plumboselite (Pb3SeO5), two-dimensional (2D) nanosheet, layer count 1 by r2SCAN+rVV10 => heat of formation -1.10 eV atom⁻¹
orthorhombic Sc2Co2Zn (space group Immm) by hybrid DFT (HSE06) (remark: doubtful: it includes the strain energy of another functional's geometry) => heat of formation -0.09 eV atom⁻¹
monoclinic Cs2SrSn2Se4 (space group C2/m) by DFT (r2SCAN) => heat of formation -1.26 eV atom⁻¹
tetragonal Sc2PdCu (space group P4/mmm) by DFT (r2SCAN) => heat of formation -0.61 eV atom⁻¹
tetragonal PtAgCu2 (space group P4/mmm) by DFT-PBEsol => heat of formation -0.05 eV atom⁻¹
monoclinic PtI3 (space group C2/c) by MS0 (remark: doubtful: it includes the strain energy of another functional's geometry) => heat of formation -0.29 eV atom⁻¹ [observed: PtI3 (phase not stated): formation enthalpy -36.4 kJ/mol (298 K)]
monoclinic Mg2Sb3As (space group Cm) by hybrid DFT (HSE06) (remark: doubtful: it includes the strain energy of another functional's geometry) => heat of formation -0.23 eV atom⁻¹
rhombohedral HfTi7C4N4 (space group R3m) by DFT (r2SCAN) => heat of formation -1.51 eV atom⁻¹
PdTeO3 (space group P21/m) by DFT (r2SCAN) (remark: doubtful: it includes the strain energy of another functional's geometry) => heat of formation -0.81 eV atom⁻¹
orthorhombic RbCuZnS2 (space group Cmme) by DFT-PBEsol => heat of formation -0.77 eV atom⁻¹
rhombohedral V7Co6 (space group R-3m) by r2SCAN+rVV10 => heat of formation -0.10 eV atom⁻¹
YNiAl3 (space group Pnma) by DFT-PBEsol => heat of formation -0.62 eV atom⁻¹ [observed: formation enthalpy -299 kJ/mol (high-temperature direct synthesis calorimetry)]